According to TPSSh, Mg2BiPO6 (Cmcm, orthorhombic) has a computed maximum gap around the Fermi energy of 4.733 eV and a computed electronic gap between occupied and empty levels of 4.733 eV.

According to optB88-vdW, CsVP2S7 (C2, monoclinic) (remark: doubtful) has a computed maximum gap around the Fermi energy of 0.467 eV.

At the DFT-HSE06 level, the Fe_In defect in rock salt InN (site fraction 1/16) shows a computed maximum gap around the Fermi energy of 1.025 eV, a computed electronic gap between occupied and empty levels of 1.025 eV, a net magnetic moment of the simulation cell (spin only) of 5 Bohr magnetons and a maximum site-projected spin moment of 4.072 Bohr magnetons. Experiment gives undoped InN (wurtzite, P63mc) a band gap of 0.69 eV (298 K).

According to DFT-HSE06, KYGeS4 (P2_1, monoclinic) has a computed maximum gap around the Fermi energy of 3.555 eV and a computed electronic gap between occupied and empty levels of 3.555 eV. In the lab, it shows a band gap of 3.15 eV.

According to DFT-HSE06, the Ag_K defect in K2ZnO2 (Ibam, orthorhombic) (site fraction 1/12) has a computed maximum gap around the Fermi energy of 3.010 eV and a computed electronic gap between occupied and empty levels of 3.010 eV.

At the DSH level, the Sb_S defect in AgCNS (C2/c, monoclinic) (site fraction 1/8) shows a computed maximum gap around the Fermi energy of 2.176 eV, a computed electronic gap between occupied and empty levels of 1.501 eV, a net magnetic moment of the simulation cell (spin only) of 1 Bohr magnetons and a maximum site-projected spin moment of 0.140 Bohr magnetons. When AgCNS (C2/c) is measured, the band gap is 3.4 eV (powder, nanostructure, diffuse reflectance).

According to DFT-PBEsol, a neutral O interstitial in SrCoO6At (P312) (27-atom cell) has a computed maximum gap around the Fermi energy of 0.471 eV and a computed electronic gap between occupied and empty levels of 0.000 eV.

According to DFT-r2SCAN, the Zr_Hf defect (site 1 of 3) in Hf3SnO8 (P2, monoclinic) (site fraction 1/6) has a computed maximum gap around the Fermi energy of 4.372 eV and a computed electronic gap between occupied and empty levels of 4.372 eV.

According to DFT (LDA), the neutral V_Se defect (site 6 of 6) in ordered W0.25Mo0.75Se1.5Te0.5 (Cm, monoclinic) (cell size N_atoms = 24) has a computed maximum gap around the Fermi energy of 0.292 eV and a computed electronic gap between occupied and empty levels of 0.292 eV.

At the vdW-DF2 level, SnSi2Ge3 (Cc, monoclinic) shows a computed maximum gap around the Fermi energy of 0.434 eV and a computed electronic gap between occupied and empty levels of 0.434 eV.

At the SOGGA level, NaAl23N24 (R3) shows a computed maximum gap around the Fermi energy of 3.367 eV and a computed electronic gap between occupied and empty levels of 0.000 eV.

According to r²SCAN+D4, I substituting for Br (5-fold site) in Li2MgBr4 (Cmmm) (6.25% I) has a computed maximum gap around the Fermi energy of 5.053 eV and a computed electronic gap between occupied and empty levels of 5.053 eV.